DFT results

At the PBEsol level, rhombohedral FGdO shows a lattice constant a of 3.835 Å, a lattice constant c of 19.17 Å, a density of 7.844 g/cm³, a mean distance to the nearest neighbour of 2.339 Å and a mean distance from Gd to its 8 nearest neighbours of 2.373 Å. In experiments on it, a = 3.865, c = 19.258 Å (powder, X-ray diffraction). In experiments on FGdO (phase not stated), the density is 7.67 g/cm³.
At the r2SCAN level, CoNiZnZr (space group F4̄3m) (+1% uniaxial strain along [111]) shows a lattice constant a of 6.026 Å, a density of 8.325 g/cm³, a mean distance to the nearest neighbour of 2.600 Å, a shortest distance from Zn to its first shell of neighbours of 2.599 Å, a longest distance from Zn to its first shell of neighbours of 2.642 Å and a mean transverse strain of -0.294 %.
According to HSE06, Cd₂HfO₄ (space group C2/m) (+0.75% biaxial strain in the (001) plane) has a lattice constant a of 11.48 Å, a lattice constant b of 3.334 Å, a lattice constant c of 5.673 Å, a density of 7.748 g/cm³, a mean distance to the nearest neighbour of 2.093 Å and a shortest distance from O to its first shell of neighbours of 2.065 Å.
At the HSE06 level, ZnS (space group P3m1) shows a lattice constant a of 3.835 Å, a lattice constant c of 25.08 Å, a density of 4.051 g/cm³, a mean distance to the nearest neighbour of 2.349 Å, a shortest distance from S to its first shell of neighbours of 2.348 Å and a longest distance from S to its first shell of neighbours of 2.353 Å. Measurements on ZnS (wurtzite, P63mc) find a density of 4.102 g/cm³.
According to r2SCAN, As₂Ga₇Sb₅ (space group R3m) (at 2 GPa) has a lattice constant a of 4.204 Å, a lattice constant c of 71.95 Å, a density of 5.638 g/cm³, a mean distance to the nearest neighbour of 2.545 Å, a shortest distance from As to its first shell of neighbours of 2.432 Å and a longest distance from As to its first shell of neighbours of 2.531 Å.
According to HSE06, Cs2KMoBrF5 (space group I4mm) (-1.5% biaxial strain in the (001) plane) has a lattice constant a of 6.603 Å, a lattice constant c of 11.22 Å, a density of 3.907 g/cm³, a mean distance to the nearest neighbour of 2.369 Å, a shortest distance from Cs to its first shell of neighbours of 3.006 Å and a longest distance from Cs to its first shell of neighbours of 3.006 Å.
According to PBEsol, InY₂ (space group P6₃/mmc) has a lattice constant a of 5.328 Å, a lattice constant c of 6.650 Å, a density of 5.944 g/cm³ and a mean distance to the nearest neighbour of 3.159 Å. Measurements on it find a = 5.37, c = 6.79 Å (diffraction).
At the r2SCAN level, GeSb₂Se₂Te₂ (space group R3̄m) shows a lattice constant a of 4.155 Å, a lattice constant c of 38.39 Å, a density of 6.332 g/cm³, a mean distance to the nearest neighbour of 2.906 Å, a shortest distance from Se to its first shell of neighbours of 2.815 Å and a longest distance from Se to its first shell of neighbours of 3.137 Å.
At the r2SCAN level, Co4Ni (space group Immm) shows a lattice constant a of 2.469 Å, a lattice constant b of 3.505 Å, a lattice constant c of 12.39 Å, a density of 9.122 g/cm³ and a mean distance to the nearest neighbour of 2.468 Å.
According to r2SCAN, PdCu4 (space group I4/m) (+0.75% uniaxial strain along [001]) has a lattice constant a of 5.745 Å, a lattice constant c of 3.702 Å, a density of 9.802 g/cm³, a mean distance to the nearest neighbour of 2.522 Å, a shortest distance from Pd to its first shell of neighbours of 2.586 Å and a longest distance from Pd to its first shell of neighbours of 2.601 Å.
According to HSE06, Ba2CrSbO6 (space group Fm-3m) (-0.75% biaxial strain in the (111) plane) has a lattice constant a of 8.009 Å, a density of 7.040 g/cm³, a mean distance to the nearest neighbour of 2.156 Å, a shortest distance from Ba to its first shell of neighbours of 2.821 Å, a longest distance from Ba to its first shell of neighbours of 2.842 Å and a strain normal to the (111) plane of 0.402 %.
At the r2SCAN level, Ga₂HfMgO₆ (space group R3) (-1.2% uniaxial strain along [11-20]) shows a lattice constant a of 5.140 Å, a lattice constant c of 13.81 Å, a density of 6.968 g/cm³, a mean distance to the nearest neighbour of 1.942 Å, a shortest distance from Hf to its first shell of neighbours of 2.018 Å and a longest distance from Hf to its first shell of neighbours of 2.162 Å.
According to HSE06, BaYAgS2Se (space group Cmcm) has a lattice constant a of 4.147 Å, a lattice constant b of 14.01 Å, a lattice constant c of 10.63 Å, a density of 5.134 g/cm³ and a mean distance to the nearest neighbour of 2.688 Å.
At the HSE06 level, MgHg2Zn3S6 (space group P3m1) (at 1.5 GPa) shows a lattice constant a of 3.940 Å, a lattice constant c of 19.50 Å, a density of 5.154 g/cm³, a mean distance to the nearest neighbour of 2.384 Å, a shortest distance from S to its first shell of neighbours of 2.329 Å and a longest distance from S to its first shell of neighbours of 2.513 Å.
According to r2SCAN+D3(BJ), Bi₂S₃Sb₂Te₃ (space group R3̄m) has a lattice constant a of 4.146 Å, a lattice constant c of 58.86 Å, a density of 6.484 g/cm³, a mean distance to the nearest neighbour of 2.900 Å, a shortest distance from Te to its first shell of neighbours of 2.963 Å and a longest distance from Te to its first shell of neighbours of 3.144 Å.
According to r2SCAN, In₃P₂Sb (space group I4̄m2) has a lattice constant a of 4.331 Å, a lattice constant c of 18.34 Å, a density of 5.100 g/cm³, a mean distance to the nearest neighbour of 2.621 Å, a shortest distance from In to its first shell of neighbours of 2.588 Å and a longest distance from In to its first shell of neighbours of 2.778 Å.
At the r2SCAN level, CV₄ (space group I4₁/amd) shows a lattice constant a of 6.557 Å, a lattice constant c of 5.484 Å, a density of 6.079 g/cm³ and a mean distance to the nearest neighbour of 2.032 Å.
At the r2SCAN level, Al₂As₄In₃P (space group R3m) shows a lattice constant a of 4.166 Å, a lattice constant c of 51.15 Å, a density of 4.725 g/cm³ and a mean distance to the nearest neighbour of 2.519 Å.
According to HSE06, double perovskite AlO₆Sr₂Ta (space group Fm3̄m) has a lattice constant a of 7.785 Å, a density of 6.747 g/cm³ and a mean distance to the nearest neighbour of 2.089 Å. Experimentally, it has a = 7.795 Å (polycrystal).
According to r2SCAN, CoRuSi₃V (space group R3m) (+1% biaxial strain in the (0001) plane) has a lattice constant a of 3.864 Å, a lattice constant c of 19.66 Å, a density of 5.783 g/cm³, a mean distance to the nearest neighbour of 2.334 Å, a shortest distance from Si to its first shell of neighbours of 2.249 Å and a longest distance from Si to its first shell of neighbours of 2.762 Å.
At the r2SCAN level, ordered Si₀.₅Ge₀.₅ (space group P6̄m2) shows a lattice constant a of 3.905 Å, a lattice constant c of 6.452 Å, a density of 3.925 g/cm³, a mean distance to the nearest neighbour of 2.380 Å, a shortest distance from Si to its first shell of neighbours of 2.365 Å and a longest distance from Si to its first shell of neighbours of 2.396 Å.
At the r2SCAN+rVV10 level, GePdS₄ (space group P2/m) shows a lattice constant a of 5.964 Å, a lattice constant b of 3.447 Å, a lattice constant c of 6.062 Å, a density of 4.321 g/cm³, a mean distance to the nearest neighbour of 2.378 Å and a β of the conventional cell of 108.6 °.
According to r2SCAN, AsCdSbSn (space group Cc) has a lattice constant a of 8.993 Å, a lattice constant b of 8.995 Å, a lattice constant c of 7.639 Å, a density of 5.634 g/cm³, a mean distance to the nearest neighbour of 2.690 Å and a β of the conventional cell of 125.3 °.
At the HSE06 level, CsI (space group P6₃/mmc) shows a lattice constant a of 5.391 Å, a lattice constant c of 9.486 Å, a density of 3.614 g/cm³ and a mean distance to the nearest neighbour of 3.913 Å. Experimentally, CsI (Pm-3m) has a density of 4.51 g/cm³ (298 K, unactivated).